Calculated properties

[HSE06+D3] arsenic monosulfide (space group C2/c, no. 15), P = 3 GPa: volume = 22.0 Å³/atom; vs measured: AsS (C2/c) at ambient pressure: volume = 25.21 Å³/atom (diffraction)
[PET-MAD-S 1.6+D3(BJ) (machine-learned potential)] Pb4H6Cl10Si4 (space group P-1), at 4.5 GPa: volume = 19.5 Å³/atom
[AM05] Ca3In2O6 (space group I4/mmm) (remark: doubtful: it includes the strain energy of another functional's geometry): energy of formation = -2.12 eV/atom
[v2-sregTM] V2MoO8 (space group Cmm2): mean electron mass = 1.01 m_e
[LDA] InPtU (space group P-62m, no. 189), (10-10) plane strained biaxially by +4.5%: density of states within about 0.2 eV of the Fermi level = 2.313 states/eV per atom, spin polarisation near the Fermi level = 72.34 %, largest spin moment on one atom = 1.885 μB, energy relative to the unstrained cell = 39.76 meV/atom, mean in-plane stress, positive in tension = 5.955 GPa
[PET-OMat-S (machine-learned potential)] CdHg3Se2Te2 (space group R3m, no. 160): lowest optical phonon at the zone centre (negative if imaginary) = 18.48 cm⁻¹
[LDA] InB3P3As (space group Cm, no. 8), P = 2 GPa: density of states within about 0.2 eV of the Fermi level = 0.055 states/eV per atom
[PBEsol] GaCdNi2Fe4 (space group P-4m2, no. 115): energy of formation = 0.03 eV/atom
[PET-MAD-S 1.6 (machine-learned potential)] ordered NbSe0.5S0.5 (space group Cm, no. 8), (001) plane strained biaxially by +1%: energy relative to the unstrained cell = 2.233 meV/atom, mean in-plane stress, positive in tension = 2.183 GPa
[LDA] TaV2Nb2Si10 (space group I4/mmm): density of states within about 0.4 eV of the Fermi level = 0.384 states/eV per atom
[PBEsol] Hf2O (space group P-3m1, no. 164): volume = 14.9 Å³/atom
[r²SCAN+rVV10] W3Se2Te4 (space group P3m1, no. 156), uniaxially strained by +0.8% along [1-100]: calculated band gap = 0.39 eV
[PET-MAD-S 1.6+D3(BJ) (machine-learned potential)] C6H5ClN2O2 (space group Pc, no. 7), P = 2 GPa: volume = 9.4 Å³/atom; vs measured: C6H5ClN2O2 (Pc) at ambient pressure: volume = 11.31 Å³/atom (293 K, diffraction)
[vdW-DF-C09] FeCs3S4 (space group I4/mmm, no. 139) (remark: not the ground state): density of states within about 0.2 eV of the Fermi level = 0.731 states/eV per atom, spin polarisation near the Fermi level = -20.02 %, largest spin moment on one atom = 2.850 μB
[GLLB-SC] RbCdInI4Br2 (space group C2), +1.5% biaxial strain in the (001) plane, other dimensions held: calculated smallest direct gap = 3.662 eV
[r2SCAN] GaPdLa (space group P-6m2, no. 187): density of states within about 0.2 eV of the Fermi level = 0.694 states/eV per atom, mean Fermi velocity = 4.996 10⁵ m/s
[TM] Al4Ga2CdLa (space group P4/mmm, no. 123): volume = 20.1 Å³/atom
[WC] Mn6PtPd (space group Fm-3m): density of states within about 0.2 eV of the Fermi level = 1.244 states/eV per atom, spin polarisation near the Fermi level = 13.23 %, largest spin moment on one atom = 0.487 μB
[r2SCAN] VNbLu2O8 (space group C2, no. 5), P = 1.5 GPa: onset of strong absorption (10 per μm) = 3.464 eV, reflectance at 589 nm = 17.32 %, refractive index at 589 nm = 2.426, extinction coefficient at 589 nm = 0.000, refractive index at 193 nm = 2.323, extinction coefficient at 193 nm = 1.041
[LDA] CuBa2Br6 (space group I4/mmm, no. 139): volume = 26.6 Å³/atom
[PBEsol] IrAl2BiO8 (space group Cmmm), on the lattice of IrIn2BiO8: density of states within about 0.4 eV of the Fermi level = 0.344 states/eV per atom, spin polarisation near the Fermi level = -4.75 %, largest spin moment on one atom = 0.770 μB
[PBEsol] VAg3Se4 (space group Ima2, no. 46): volume = 23.0 Å³/atom
[r2SCAN] FeRu4In5 (space group P4/mmm), on the lattice of FeCo4In5: net moment = 0.21 μB/atom
[PET-OMat-S (machine-learned potential)] CrZr6Sb2 (space group P-62m, no. 189): volume = 21.6 Å³/atom